Gd4Au2O9 (Pbcn): calculated and measured properties

Volume
- calculated, r2SCAN: 13.78 Å³/atom
- lab: 14.50 Å³/atom (diffraction)